ZrPt2Zn2 in P21/m
functional: DFT (r2SCAN)
400–700 nm absorption cross section per volume of a sphere in water in the small-particle limit: 13 μm²/μm³
700–1350 nm absorption cross section per volume of a sphere in water in the small-particle limit: 5.4 μm²/μm³

W5Ge3 in I4/mcm
functional: DFT (r2SCAN)
density of states at the Fermi level: 0.50 per eV per atom

Y3RhGa5 in P-62m
functional: DFT (r2SCAN)
R(450 nm): 54 %
R(550 nm): 54 %
R(633 nm): 53 %
R(650 nm): 53 %

AgCuF5 in C2/m
functional: r2SCAN+U+rVV10
Ag local moment: -0.47 μB

Mn3Al5 in Cmmm
functional: DFT (r2SCAN)
elastic modulus c11: 187 GPa
elastic modulus c12: 60.0 GPa
elastic modulus c13: 56.9 GPa
elastic modulus c22: 181 GPa
elastic modulus c23: 52.8 GPa
elastic modulus c33: 184 GPa

Sr2RhIrGa4 in Amm2
functional: DFT (r2SCAN)
CIE L*: 80
colour parameter a*: 1
colour coordinate b*: 17
chroma C*: 17

ZrNi5Si in P4/mmm
functional: DFT (r2SCAN)
bulk resistivity times mean free path along the axis where the product is largest: 32.0 ×10⁻¹⁶ Ω m²

BaYMnS4 in P-1
functional: DFT (r2SCAN)
calculated minimum direct band gap: 0.54 eV

MgPd5 in C2/m
functional: DFT (r2SCAN)
interband imaginary permittivity ε″ at 0.5 eV: 83
interband imaginary permittivity ε″ at 0.75 eV: 51
interband imaginary permittivity ε″ at 1 eV: 38
interband imaginary permittivity ε″ at 1.25 eV: 29
interband imaginary permittivity ε″ at 1.5 eV: 24
interband imaginary permittivity ε″ at 2 eV: 17

CaLaPt4 in F-43m
functional: DFT (r2SCAN)
R(450 nm): 48 %
R(550 nm): 59 %
R(633 nm): 57 %
R(650 nm): 56 %

NaBa3Pu2O9 in P1
functional: r2SCAN+U
EFG tensor eigenvalue Vzz for Na: 0.33 ×10²¹ V/m²
η of the EFG at Na: 0.40
unsigned quadrupole coupling constant (QCC) of Na: 0.825 MHz
highest-frequency Na NQR line: 0.423 MHz

ZnRh5S8 in F-43m
functional: DFT (r2SCAN)
volume magnetization μ0M: 0.14 T

Sr3Cu8Zn3 in Immm
functional: DFT (r2SCAN)
plasma frequency: 4.29 eV
root mean square (RMS) electron velocity on the Fermi surface: 5.66 ×10⁵ m/s
ρ·λ: 16.5 ×10⁻¹⁶ Ω m²
minimum plasma frequency: 2.45 eV
largest principal plasma frequency: 5.53 eV
figure of merit ρλ along the optimal transport axis: 10.7 ×10⁻¹⁶ Ω m²

Sr6PtAs2N in P21/c
functional: r2SCAN+rVV10 shifted to the HSE06 gap
calculated optical absorption onset relative to Eg: 0.16 eV
direct absorption onset at α = 10 μm⁻¹: 0.92 eV
direct absorption coefficient at 589 nm: 22 per μm
ideal solar cell efficiency for a 0.5 μm thick absorber with direct absorption only: 2.3 %

C24H22FeN4O2 in P-1
functional: hybrid DFT (HSE06)
calculated minimum direct band gap: 4.41 eV
calculated energy gap including spin-orbit interaction: 4.37 eV

BaAgAu4 in F-43m
functional: DFT (r2SCAN)
real relative permittivity (n² − k²) at 633 nm: -8.4
dielectric loss factor ε″ at 633 nm wavelength: 11

Sc2Fe3Cu in P63/mmc
functional: DFT (r2SCAN)
EFG tensor eigenvalue Vzz for Sc: -1.45 ×10²¹ V/m²
η of the EFG at Sc: 0.00
unsigned quadrupole coupling constant (QCC) of Sc: 7.70 MHz
highest-frequency Sc NQR line: 1.65 MHz
EFG tensor eigenvalue Vzz for Fe: -4.77 ×10²¹ V/m²
η of the EFG at Fe: 0.34

Rh3Sn2 in P-3m1
functional: DFT (r2SCAN)
nearest-neighbour Rh–Sn distance: 2.60 Å

YTiSbO6 in P312
functional: r2SCAN with spin–orbit coupling
hole-band spin splitting: 2 meV
conduction-electron spin splitting: 0.00 meV

C18H11BF2N2O2 in P21
functional: r2SCAN+rVV10
volume: 9.6 Å3/atom

Cr3NbS8 in R-3m
functional: DFT (r2SCAN)
volume: 18.9 Å3/atom

Rb3SnCl6 in P21/c
functional: r2SCAN+rVV10
calculated electronic band gap: 0.48 eV

La2IrGe2 in C2/m
functional: DFT (r2SCAN)
bulk elastic modulus: 80 GPa

ZnInCl5 in C2/c
functional: r2SCAN+rVV10
formation energy relative to the convex hull: 69 meV/atom
cohesive energy Ec: 2.93 eV/atom
mass per unit volume: 3.25 g cm⁻³

Sc4TiN5 in I4/mmm
functional: DFT (r2SCAN)
avg. Bader vol. (Sc): 8.5 Å^3
avg. Bader vol. (Ti): 8.2 Å^3
avg. Bader vol. (N): 13.4 Å^3

Pd3Sb in I4/mmm
functional: DFT (r2SCAN)
width of the hyperbolic region: 0.00 eV
mean interband ε″ (800–2500 nm): 56

Ba3(BO3)Br3 in P-1
functional: r2SCAN+rVV10
elastic modulus c45: -0.5 GPa
elastic modulus c46: 1.9 GPa
elastic modulus c56: -3.7 GPa

Sr10O(PO4)6 in P3
functional: DFT (r2SCAN)
hole effective mass mh* in the (001) plane: 24 mₑ

Mg4Ag3 in R-3
functional: DFT (r2SCAN)
bulk resistivity times mean free path along the axis where the product is largest: 11.4 ×10⁻¹⁶ Ω m²

C2H5BrN6PbS in P21/c
functional: r2SCAN+rVV10
volume: 12.6 Å3/atom
measured: volume = 12.84 Å³/atom (293 K, diffraction)

HfSiTe in P4/nmm
functional: r2SCAN+rVV10
real relative permittivity (n² − k²) at 633 nm: 8.7
dielectric loss factor ε″ at 633 nm wavelength: 9.5

Ca4MgGa3 in P4/mmm
functional: DFT (r2SCAN)
R(450 nm): 63 %
R(550 nm): 57 %
R(633 nm): 57 %
R(650 nm): 58 %